Calculated properties

With PBE+U, we obtain for Cs₃Ni₂O₄ (F222) a net spin moment of 0.06 Bohr magnetons per atom.

Calculations on w-BN (-0.75% (0001) biaxial strain) with PBEsol yield a calculated lowest direct bandgap of 8.339 eV. When BN (hexagonal (h-BN), P63/mmc) is measured, the smallest direct gap is 6.45 eV (film, doped, 300 K, photocurrent excitation spectroscopy).

Calculations on B₂CoNi (Pmn2₁) with LDA yield a density of states within about 0.2 eV of the Fermi energy of 0.455 states/eV per atom.

With rVV10, we obtain for SrGeMoO6 (P312) a calculated lowest direct bandgap of 1.846 eV.

With EAM (force field), we obtain for CoCuAl4 (R-3m) a V/N of 16.9 A^3/atom.

Calculations on CdMg₃O₄ (Cm) (+3.6% shear deformation between [010] and [001]) with revPBE yield a calculated band-gap energy of 1.87 eV.

With PBE, we obtain for GaAlN2O8 (C2) (+1.6% biaxial strain in the (001) plane, other dimensions held) a strain energy per atom of 1.087 meV/atom and a half-trace of the in-plane stress tensor (compression negative) of 1.540 GPa.

With r2SCAN+rVV10, we obtain for WC-type NNb (P6̄m2) a Fermi-level density of states of 0.084 states/eV per atom.

Calculations on zinc blende AlP (F4̄3m) (+1.2% (110) biaxial strain) with PET-MAD-S 1.6 (machine-learned potential) yield a V/N of 20.9 A^3/atom.

Calculations on AlBSb₂ (P4̄m2) with PBEsol0 yield a calculated lowest direct bandgap of 1.203 eV.

With revPBE+D3(BJ), we obtain for wurtzite GaN (P63mc) a calculated lowest direct bandgap of 1.881 eV. Experiment gives it a band gap of 3.42 eV (wurtzite).

Calculations on δ-NTa with rSCAN (remark: doubtful: it includes the strain energy of another functional's geometry) yield a formation energy of -1.00 eV per atom. When NTa (hexagonal) is measured, the formation enthalpy is -251 kJ/mol (298 K).

With PET-OMat-S (machine-learned potential), we obtain for bcc In a V/N of 27.7 A^3/atom. In experiments on In (I4/mmm), the volume is 26.02 Å³/atom (diffraction).

With PBEsol, we obtain for Sr2Mn2O5 (Pbam) (spins ferromagnetic) a V/N of 12.4 A^3/atom. In the lab, Sr2Mn2O5 (Pbam) shows a volume of 12.58 Å³/atom (diffraction).

Calculations on GaGeSc₃ (Pm3̄m) with PBE+rVV10L yield a V/N of 25.0 A^3/atom.

Calculations on Cl₂S₃ (P2₁/c) with optB88-vdW (remark: doubtful: it includes the strain energy of another functional's geometry) yield a formation energy of -0.31 eV per atom.

Calculations on Al₂O₆SrZr (Imm2) (-0.8% (001) biaxial strain) with PBE (remark: doubtful) yield a mh* (harmonic average over directions) of 1.293 m_e.

With LDA, we obtain for AlRh (Pm3̄m) (at the lattice parameters of NiAl) a c44 of 187.3 GPa, a VRH Poisson's ratio of 0.312, a speed of sound (longitudinal, polycrystalline) of 7.891 km/s, a polycrystalline shear wave velocity of 4.129 km/s and a ΘD (elastic) of 611.4 K.

Calculations on rock salt PbTe (ε_[001] = -2%, uniaxial) with revPBE yield a strain energy per atom of 4.671 meV/atom and a stress along the uniaxial loading direction (positive for tension) of -2.154 GPa.

Calculations on Cu3Ni (I4/mmm) (+1% uniaxial strain along [100]) with PBEsol (remark: doubtful: the average over energy may be far from the value at the Fermi level itself, and can even change the other way) yield a density of states within about 0.2 eV of the Fermi energy of 0.453 states/eV per atom.

Calculations on S₄TaW (P2/m) with PBE+D3(BJ) yield a Ta-site bond length averaged over the 8 nearest neighbours of 2.653 angstrom.

With HSE06@PBE, we obtain for HfO₈PbSi₂ (Imm2) a calculated lowest direct bandgap of 3.177 eV.

Calculations on rutile SnO2 (P42/mnm) (-1% uniaxial strain along [001]) with rigid-ion Morse (force field) (remark: without LO-TO splitting) yield a highest optical phonon frequency at Γ of 860 cm-1. When unstrained SnO2 (rutile, P42/mnm) is measured, the highest zone-centre phonon is 776 cm⁻¹ (B2g Raman).

Calculations on Ag₂CuNi₃Sn₂ (Pm) (+0.5% (010) biaxial strain) with MACE-MPA-0 (machine-learned potential) yield a V/N of 15.2 A^3/atom.

With PBE+D3(BJ), we obtain for BiF₁₀P (P1̄) a formation energy of -2.11 eV per atom.

With vdW-DF-cx, we obtain for a two-dimensional crystal of Bi (remark: doubtful: the k-points may have missed a band edge, or a crossing of bands) a calculated band-gap energy of 0.51 eV.

Calculations on wurtzite SeZn with revPBE+D3 yield a calculated band-gap energy of 1.64 eV. Experimentally, it has a band gap of 2.8 eV (wurtzite, 300 K, direct).

With PBEsol, we obtain for GaAl2As3 (Imm2) (+3% biaxial strain in the (001) plane) an average electron effective mass of 0.07 m_e.

Calculations on Sb₂SrZr (R3̄m) with PBEsol yield a density of states within about 0.2 eV of the Fermi energy of 0.245 states/eV per atom and an average Fermi velocity of 6.015 10⁵ m/s.

With optB88-vdW, we obtain for Janus SSeSn (P3m1) a c33 of 30.42 GPa and a c44 of 10.17 GPa.

With rigid-ion Morse (force field), we obtain for O₃SnZn (C2/m) (+1.5% shear deformation between [100] and [010]) a strain energy per atom of 0.593 meV/atom and a shear stress of 1.038 GPa.

Calculations on a sheet of PbS with HSE06@PBE yield a conduction band minimum below the vacuum level of 2.70 eV.